{"compound": "SiC", "space_group": "R-3m, #166", "system": "under uniaxial strain of +0.8% in the [11-20] direction", "observed": "unstrained SiC (R3m): volume = 10.35 Å³/atom (diffraction)", "method": "SevenNet-l3i5 (machine-learned potential)", "volume per atom [Å3/atom]": 11.4}
{"compound": "BN", "space_group": "P-6m2, #187", "method": "rev-vdW-DF2", "second-order elastic constant C33 [GPa]": 36.20, "second-order elastic constant C44 [GPa]": 6.19}
{"compound": "Hf3Nb3CrN7", "space_group": "Cm", "system": "+1.5% biaxial strain in the (010) plane", "method": "SevenNet-0 (machine-learned potential)", "volume per atom [Å3/atom]": 11.3}
{"compound": "ordered Zr0.5Ti0.5O2", "space_group": "P21/m, #11", "system": "at a pressure of 6 GPa", "observed": "Zr0.5Ti0.5O2 (alloy, Pbcn) at ambient pressure: band gap = 3.65 eV (diffuse reflectance at room temperature)", "method": "PBE", "calculated energy gap [eV]": 2.93}
{"compound": "ScAlN2", "space_group": "R-3m", "method": "PET-OMAD-S (machine-learned potential)", "volume per atom [Å3/atom]": 9.7}
{"compound": "Ru5Pt", "space_group": "P-6m2, #187", "method": "PBEsol", "volume per atom [Å3/atom]": 13.6}
{"compound": "TiVO4", "space_group": "I41md, #109", "method": "revPBE", "remark": "doubtful: it includes the strain energy of another functional's geometry", "E_form [eV atom⁻¹]": -2.51}
{"compound": "awaruite (Ni3Fe)", "observed": "ordered moment = 2.97 μB (for Fe, neutron diffraction)", "method": "AM05", "density of states within about 0.2 eV of the Fermi energy [states/eV per atom]": 0.763, "mean Fermi speed [10⁵ m/s]": 2.839, "spin polarization near the Fermi level [%]": -57.38, "largest local spin magnetic moment μ_spin [μ_B]": 2.804}
{"compound": "Ba2Na2CS", "space_group": "P-6m2, #187", "method": "PET-MAD-S 1.6 (machine-learned potential)", "second-order elastic constant C44 [GPa]": 21.28, "Poisson's ratio (Hill)": 0.323, "speed of sound (longitudinal, polycrystalline) [km s⁻¹]": 3.631, "transverse acoustic velocity v_T in polycrystalline form [km s⁻¹]": 1.856, "Debye temperature from elastic wave velocities [K]": 211.2}
{"compound": "B2 NiMn", "space_group": "Pm-3m", "system": "+4.5% shear strain between [001] and [110]", "method": "LDA", "total magnetic moment per atom [μB/atom]": 2.04}
{"compound": "Pb2LaTaO6", "space_group": "Pmm2, #25", "system": "at a pressure of 1.5 GPa", "method": "PBEsol", "effective mass of electrons [m_e]": 0.39}
{"compound": "Pd3Nb2S8", "space_group": "Pbam, #55", "system": "-0.75% isotropic strain within the (001) plane", "method": "PBE", "longest center-to-vertex distance in the Pd coordination polyhedron [Å]": 2.530, "strain component in the direction normal to (001) [%]": 0.115}